Calculated properties

Compound, Symmetry, Case, Method, Calculated largest gap near EF [eV], Calculated HOMO-LUMO gap [eV], expt.
tetragonal In₄Ga₃N₇, I4̄m2, -, r2SCANh, 1.134, 1.134, -
monoclinic Ge₃Si₂, C2/c, -, TASK, 0.935, 0.935, "Si0.4Ge0.6 (alloy, amorphous): optical gap = 1.53 eV (film, hydrogenated (about 10 at.% H), E04 gap (absorption 10^4 cm-1), photothermal deflection spectroscopy)"
rhombohedral InGa₃N₄, R3m, "point defect Zn_In, on 1 of 4 sublattice sites", DFT-r2SCAN, 1.113, 0.000, "InGa3N4 (alloy, P63mc): band gap = 2.55 eV (film, 105 nm, 295 K, optical transmission)"
orthorhombic ZrGeSeTe₃, Cmc2₁, -, HSE06+D3(BJ), 0.952, 0.952, -
cubic FrCdCl₃, Pm3̄m, -, DFT-HSE06, 3.096, 3.096, -
rhombohedral RbLaTl₂I₆, R3, "point defect Pb_Tl (site 1 of 2), on 1 of 6 sublattice sites", DFT-PBEsol, 2.388, 0.046, -
orthorhombic BaCaSn₂O₆, Pmn2₁, "neutral point defect V_O (site 1 of 4), 40-atom supercell", DFT-HSE06, 1.755, 1.438, -
trigonal Cd₃ZnS₂Se₂, P3m1, -, DFT-HSE06, 1.697, 1.697, -